Simulation summary

Q: What does GGA-PBEsol give for vanadium gold carbide (V2AuC) (space group R3m, #160)?
A: The ρ(300 K) is 20.8 μΩ-cm.

Task: estimate the GGA-PBEsol result for lanthanum bismuth aluminum oxide (LaBiAl2O6) (space group R3, #146) (biaxially strained by +2% in the (0001) plane).
Answer: volume 11.2 Å^3/atom

As measured, Nb3Ga (Pm-3n) has a band gap of 0 eV (a metal, no gap).
Q: What does HSE06 hybrid DFT give for A15 Nb3Ga (space group Pm-3n, #223)?
A: The calculated bandgap is 0.00 eV.

Q: What does GGA-PBEsol give for hafnium tin zirconium nitride (HfSn3Zr4N2) (space group Fmmm, #69) (in the HfTi3Zr4N2 lattice)?
A: The wavenumber of the lowest-lying optical phonon at the Brillouin zone centre (negative if imaginary) is -49.60 cm⁻¹.